tetragonal Au2NiZn3 (P4/mmm) by optB88-vdW → volume 14.8 Å³ per atom
orthorhombic Cu2GeHgS2Te2 (Fmm2), under biaxial strain of +1.6% in the (010) plane by PBEsol+D3(BJ) → volume 23.2 Å³ per atom
fluorite-type Cl2Sr, under biaxial strain of -4.5% in the (001) plane by LDA → volume 24.6 Å³ per atom [observed: unstrained Cl2Sr (Fm-3m): volume = 28.30 Å³/atom (diffraction)]
rhombohedral Pb3Se2Sn2Te3 (R3m) by GGA-PBEsol → volume 30.4 Å³ per atom
TiIrCo4 (F-43m) by MACE-MPA-0 (machine-learned potential) → volume 12.3 Å³ per atom
monoclinic Na2SbScTe4 (P2/m) by GGA-PBEsol → volume 29.6 Å³ per atom
PbAg2S2 (P-3m1) by revTPSS → volume 21.9 Å³ per atom
tetragonal AgCd2Fe (P4/mmm), under biaxial strain of +3% in the (001) plane by r2SCAN-L → volume 17.9 Å³ per atom